First-principles data

| crystal | symmetry | case | theory | volume [Å³/atom] | lab value |
|---|---|---|---|---|---|
| BN | Fmm2 | -3.6% biaxial strain in the (010) plane | optB88-vdW | 8.2 | unstrained BN (F-43m): volume = 5.91 Å³/atom (diffraction) |